crystal	symmetry	lab value	method	average volume per atom [A^3/atom]
CaMnReO<sub>8</sub>	Cm	-	PET-OMAD-S+D3(BJ) (machine-learned potential)	14.6
SrZnBiSb	I4/mmm	-	PET-OMat-S (machine-learned potential)	29.2
CdZn<sub>2</sub>S<sub>3</sub>	R3m	-	r²SCAN+D4	21.2
HfGaAlTl	F222	-	r2SCAN	18.9
TeSeO<sub>4</sub>	C222<sub>1</sub>	TeSeO4 (P1): volume = 15.14 Å³/atom (diffraction)	PBEsol	14.0
Ca<sub>3</sub>MgC<sub>6</sub>	Pm	-	PBEsol	15.4
In<sub>6</sub>GaAsP<sub>2</sub>Sb<sub>4</sub>	Cm	-	r2SCAN	30.3
Ni<sub>3</sub>CoPt<sub>2</sub>	Pm	-	r2SCAN	12.4